DFT results

CuGaNi8La2 (P-6m2); GGA-PBEsol (remark: doubtful); DOS near EF (about ±0.4 eV) 0.791 states/eV per atom
PbSb2O6-type strontium metaantimonate; PBE+D3(BJ); volume 15.0 Å³/atom; vs measured: volume = 14.35 Å³/atom (294 K, diffraction)
In2PAs (P-4m2), +3.6% shear strain between [110] and [001]; GFN1-xTB (tight binding); softest optical mode frequency at q = 0 (negative if unstable) 33.72 cm⁻¹
iridarsenite (iridium diarsenide); GGA-PBE; volume 18.2 Å³/atom; vs measured: volume = 17.34 Å³/atom (diffraction)